Calculated properties

| Crystal | Space group | System | expt. | Method | Remark | Result |
|---|---|---|---|---|---|---|
| AuCu2Li | I-4m2 | (110)-plane biaxial strain: +1.6% | - | LAK | - | DOS within ~0.2 eV of EF 0.251 states/eV per atom; average electron speed at the Fermi level 10.37 10⁵ m/s |
| CmPt2 | Fd-3m | - | - | WC | - | DOS within ~0.2 eV of EF 0.505 states/eV per atom; spin polarization near the Fermi level -5.97 %; largest on-site spin moment 6.651 μ_B |
| S | I4/mmm | - | S (Fddd): Young's modulus = 19.4 GPa; S (amorphous, glassy): shear modulus = 2.1 GPa (273 K) | r2SCAN+D3(BJ) | - | DOS within ~0.2 eV of EF 0.314 states/eV per atom; average electron speed at the Fermi level 9.167 10⁵ m/s; GH 12.62 GPa; isotropic Young's modulus in the Voigt–Reuss–Hill (VRH) scheme 32.69 GPa; elastic stiffness constant C11 101.3 GPa; elastic stiffness constant C12 -0.91 GPa |
| BaLi2Pd | Cmcm | - | - | PBEsol | - | DOS within ~0.2 eV of EF 0.483 states/eV per atom |
| Nb3Ni2 | P63/mmc | - | - | HISS | - | DOS within ~0.2 eV of EF 0.722 states/eV per atom |
| Ge3SSe3Te2 | P3m1 | - | - | r2SCAN-L | - | DOS within ~0.2 eV of EF 0.447 states/eV per atom |
| Ti5Nb | Amm2 | -2% uniaxial strain along [001] | - | PBEsol | - | DOS within ~0.2 eV of EF 1.425 states/eV per atom; strain-induced change in total energy 2.498 meV/atom; uniaxial stress (tension positive) -1.910 GPa |
| 3R-TaSe2 | - | at 4 GPa | - | rev-vdW-DF2 | - | DOS within ~0.2 eV of EF 0.790 states/eV per atom; average electron speed at the Fermi level 2.820 10⁵ m/s |
| Ta2MoO6 | P-31m | - | - | r2SCAN+SOC | - | DOS within ~0.2 eV of EF 0.439 states/eV per atom; largest on-site spin moment 2.546 μ_B; maximum absolute site-resolved orbital moment m_orb 0.063 μ_B |
| Au5Ag4Bi | P3m1 | - | - | r2SCAN | - | DOS within ~0.2 eV of EF 0.278 states/eV per atom |
| LuRbO2 | R-3m | lattice parameters set to LuAuO2 values | - | PBEsol | - | DOS within ~0.2 eV of EF 0.234 states/eV per atom; average electron speed at the Fermi level 1.508 10⁵ m/s |
| ScNi4Co | F-43m | - | - | OFR2 | - | DOS within ~0.2 eV of EF 1.192 states/eV per atom; spin polarization near the Fermi level -43.74 %; largest on-site spin moment 1.745 μ_B |
| RuCuAl4 | C2/m | - | - | WC | - | DOS within ~0.2 eV of EF 0.224 states/eV per atom |
| Pb2HgSnTeSe3 | Pm | at 1.5 GPa | - | HSE06 | - | DOS within ~0.2 eV of EF 0.054 states/eV per atom |
| AuCu2Al | P4/mmm | - | - | r2SCAN+rVV10 | - | DOS within ~0.2 eV of EF 0.286 states/eV per atom; average electron speed at the Fermi level 11.39 10⁵ m/s |
| Ti6CoAg | I4/mmm | - | - | r2SCAN-L | - | DOS within ~0.2 eV of EF 1.116 states/eV per atom |
| RuCo3Ni3 | R3m | (0001)-plane biaxial strain: +2.25%, cell clamped out of plane | - | PBEsol | - | DOS within ~0.2 eV of EF 1.420 states/eV per atom; spin polarization near the Fermi level -54.01 %; largest on-site spin moment 1.756 μ_B; strain-induced change in total energy 19.78 meV/atom; average in-plane stress (tensile positive) 11.87 GPa |
| ScNi2Pt2Au | Imm2 | - | - | OFR2 | - | DOS within ~0.2 eV of EF 0.792 states/eV per atom |
| MoTa2Se3Te3 | P3m1 | lattice parameters set to MoPt2Se3Te3 values | - | r2SCAN+rVV10 | - | DOS within ~0.2 eV of EF 0.678 states/eV per atom |
| Mn3N2 | I4/mmm | (001)-plane biaxial strain: -1% | unstrained Mn3N2 (I4/mmm): ordered moment = 3.4 μB (for Mn, 11 K, neutron powder diffraction) | PBEsol | not the ground state | DOS within ~0.2 eV of EF 0.707 states/eV per atom; spin polarization near the Fermi level -28.92 %; largest on-site spin moment 2.728 μ_B; MAE per atom (> 0 for easy axis) -0.154 meV/atom; magneto-crystalline anisotropy energy (MAE) per volume (positive values favour an easy axis) -2.689 MJ/m³; orbital magnetic moment of the most magnetic element -0.003 μ_B |
| GeSiC | P-3m1 | - | - | optB88-vdW | - | DOS within ~0.2 eV of EF 0.174 states/eV per atom |
| L12 TiAl3 | - | ε_[110] = -1%, uniaxial | - | LDA | - | DOS within ~0.2 eV of EF 0.576 states/eV per atom; average electron speed at the Fermi level 5.249 10⁵ m/s; strain-induced change in total energy 1.115 meV/atom; uniaxial stress (tension positive) -2.149 GPa |
| Sc3O | P6322 | (0001)-plane biaxial strain: +0.5% | - | WC | - | DOS within ~0.2 eV of EF 1.433 states/eV per atom |
| IrAl8 | I4/mmm | - | - | GAM | - | DOS within ~0.2 eV of EF 0.434 states/eV per atom |
| IrNi2Cu2 | Imm2 | - | - | PBEsol | - | DOS within ~0.2 eV of EF 1.334 states/eV per atom; spin polarization near the Fermi level -8.55 %; largest on-site spin moment 0.186 μ_B |
| La4WAs2Te | P2/m | - | - | HSE12 | doubtful: the run may have ended in a false, metastable or unconverged electronic or spin state | DOS within ~0.2 eV of EF 0.207 states/eV per atom |
| PuNTe | P4/nmm | - | - | HSE06 | - | DOS within ~0.2 eV of EF 0.354 states/eV per atom; spin polarization near the Fermi level 11.58 %; largest on-site spin moment 3.619 μ_B |
| YRu2Zn3 | P6/mmm | - | - | HSE06 | - | DOS within ~0.2 eV of EF 0.611 states/eV per atom |
| PdCu2Al3 | P4/mmm | -0.8% biaxial strain in the (001) plane | - | revTPSS | - | DOS within ~0.2 eV of EF 0.227 states/eV per atom |
| HfZr2S3Te3 | Cm | at 1.5 GPa | - | rev-vdW-DF2 | - | DOS within ~0.2 eV of EF 0.191 states/eV per atom |
| CuFeBi | P4/nmm | - | - | LDA | - | DOS within ~0.2 eV of EF 0.517 states/eV per atom; spin polarization near the Fermi level -18.15 %; largest on-site spin moment 2.311 μ_B; orbital magnetic moment of the most magnetic element 0.120 μ_B |
| Ti2CoAu | P4/mmm | - | - | r2SCAN | - | DOS within ~0.2 eV of EF 0.973 states/eV per atom; average electron speed at the Fermi level 2.849 10⁵ m/s; spin polarization near the Fermi level 25.92 %; largest on-site spin moment 1.457 μ_B |